Calculated properties

2H-silicon, biaxially strained by +3.6% in the (0001) plane by PBEsol => computed band gap E_g 0.2 eV; vs experiment: unstrained Si (4-layer polytype, P63/mmc): band gap = 1.2 eV (optical transmission)
CoNiCu in No. 42 by PBE => E_f 0.1 eV atom⁻¹
W2Sn2S7Se in No. 8 by PBE+D3(BJ) => average volume per atom 21 Å³ per atom
ordered Hf0.75Zr0.25O2 in No. 38 by PET-OMAD-S (machine-learned potential) => average volume per atom 11 Å³ per atom
bcc gold by PBEsol => D(E) averaged from about 0.2 eV below to about 0.2 eV above E_F 0.298 states/eV per atom, mean carrier speed at the Fermi energy 13.54 10⁵ m/s
BaCuFeAs2 in No. 22 by PBE => D(E) averaged from about 0.4 eV below to about 0.4 eV above E_F 0.434 states/eV per atom, largest single-site spin moment (m_max) 2.672 μ_B
TiGeO4 in P-421m, -0.75% biaxial strain in the (001) plane by r2SCAN => average volume per atom 10 Å³ per atom
InS in P63mc by r2SCAN+D3(BJ)-ATM => reciprocal of the direction-averaged inverse hole effective mass 0.355 m_0
D019 Fe3Sn, spin-unpolarized by MS2 (remark: doubtful: it includes the strain energy of another functional's geometry) => energy difference E − E(FM start) 746.9 meV per Fe atom
RbH8ScN4 in No. 85 by PBEsol => average volume per atom 10 Å³ per atom
Ni3Sn3Bi in Cm by SevenNet-0 (machine-learned potential) => average volume per atom 19 Å³ per atom
ordered MnTe0.5Se0.5 in No. 156, spin-polarized, FM by TPSS => largest single-site spin moment (m_max) 4.410 μ_B